First-principles data

optPBE-vdW gives rhombohedral TlUF6 (R-3) a volume of 17.9 Å³/atom. As measured, PbO (Pbcm) at ambient pressure has a volume of 19.22 Å³/atom (diffraction). PET-OMAD-S+D3(BJ) (machine-learned potential) predicts that massicot (plumbous oxide) (at 2 GPa) has a volume of 16.9 Å³/atom. r2SCAN+rVV10 predicts that CuAu-ordered Ga2PAs has a volume of 21.3 Å³/atom. DFT (r2SCAN) predicts that hexagonal ZrHfGa4 (P6/mmm) has a volume of 17.4 Å³/atom. DFT (r2SCAN) predicts that monoclinic CdPbHg4Se2Te4 (C2) has a volume of 32.4 Å³/atom. PET-MAD-S 1.6 (machine-learned potential) predicts that monoclinic Cd2Hg2S3Se (Pm) (under biaxial strain of -0.75% in the (010) plane) has a volume of 26.4 Å³/atom. Experiment gives unstrained AuCu (P4/mmm) a volume of 14.39 Å³/atom (diffraction). PET-MAD-S 1.6 (machine-learned potential) gives tetra-auricupride (AuCu) (under uniaxial strain of +0.8% in the [110] direction) a volume of 14.6 Å³/atom. DFT (r2SCAN) predicts that orthorhombic BaSr3Pb4Bi4S2 (Amm2) has a volume of 37.2 Å³/atom. HSE12s predicts that orthorhombic NbPd2 (Immm) (at 12 GPa) has a volume of 14.6 Å³/atom. DFT (r2SCAN) predicts that tetragonal Zr5Ru4In (P4/mmm) has a volume of 18.3 Å³/atom. DFT-PBEsol gives orthorhombic In6AlGaAs8 (Amm2) a volume of 26.8 Å³/atom. Experimentally, unstrained Bi2Se3 (Pnma) has a volume of 28.11 Å³/atom (diffraction). MACE-MPA-0 (machine-learned potential) gives orthorhombic dibismuth triselenide (Pnma) (under biaxial strain of -0.75% in the (001) plane) a volume of 29.8 Å³/atom. Experiment gives BeO (P63mc) a volume of 6.90 Å³/atom (diffraction). N12 predicts that rock-salt beryllium monoxide has a volume of 5.8 Å³/atom. DFT-PBEsol predicts that tetragonal Zr4GaB (P4/mcc) has a volume of 17.8 Å³/atom. r2SCAN+rVV10 predicts that trigonal WHfS2Se2 (P3m1) has a volume of 21.7 Å³/atom. DFT-PBEsol gives monoclinic Hf2CoNiSi4 (Pm) a volume of 13.6 Å³/atom.